We ran PET-MAD-S 1.6 (machine-learned potential) on InSc3Al2N6 in Cm, #8 and found that its minimum optical phonon frequency ω_min at the Γ point (imaginary modes negative) is 136.9 1/cm.

When AgCuSn2 in P-3m1, #164 is calculated with PET-OMat-S (machine-learned potential), the second-order elastic constant C44 is 24.09 GPa, the ν (Hill average) is 0.366, the longitudinal sound velocity vl (polycrystalline) is 3.246 km s⁻¹, the transverse elastic wave velocity in the polycrystal is 1.492 km s⁻¹ and the Debye temperature from elastic constants is 179.3 K.

We ran MACE-MPA-0 (machine-learned potential) on V2MnFe in P4/mmm, #123 and found that its formation energy per atom is -0.24 eV/atom.

We ran PBEsol on EuSrAsI in R3m (+4.5% shear strain between [1-100] and [0001]) and found that its average nearest-neighbor distance is 3.044 angstrom, its shortest bond length from Eu to its first coordination sphere is 2.944 angstrom and its longest Eu–neighbour distance in the first coordination sphere is 2.974 angstrom.

When a two-dimensional (2D) nanosheet of aluminum antimonide (AlSb) (uniaxially strained in-plane by +1.5%, normal to a shortest lattice vector, remaining dimensions unchanged) is calculated with PBEsol, the electron work function is 4.26 eV.

When Ni3Cu3Sn2 in Pmm2, #25 ((100) biaxial strain, ε = +3%) is calculated with vdW-DF, the DOS within ~0.2 eV of EF is 0.551 states/eV per atom.

When OsFe3B4 in Pm (+1% biaxial strain in the (001) plane) is calculated with PBE, the average volume per atom is 8.7 Å^3/atom.

When SnS in Imm2 (-2.4% biaxial strain in the (010) plane) is calculated with LDA+SOC, the theoretical bandgap energy is 0.20 eV. In the lab, unstrained SnS (alpha-SnS, orthorhombic Pnma) shows a band gap of 1.05 eV.

When iron monoboride (FeB) in Pnma, #62 ([100] axis strained uniaxially by -4.5%) is calculated with WC, the net magnetic moment μ is 0.53 μB/atom. Experimentally, unstrained FeB (beta-FeB type, Pnma) has a saturation moment per atom of 0.55 μB (4 K, magnetometry).

When WMo3N4 in Fmm2, #42 is calculated with PET-MAD-S 1.6 (machine-learned potential) (remark: without LO-TO splitting), the maximum zone-center phonon frequency (no LO-TO splitting) is 552 1/cm.

We ran r2SCAN+D3(BJ) on Al3P2As in Imm2, #44 and found that its theoretical lowest direct band-gap energy E_dir is 1.920 eV.

We ran rev-vdW-DF2 on a two-dimensional (2D) nanosheet of WSeTe (in-plane strain: +4.8%, biaxial) and found that its strain energy per atom is 55.71 meV atom⁻¹ and its average in-plane stress σ2D (+ tensile, − compressive) is 4.991 N/m.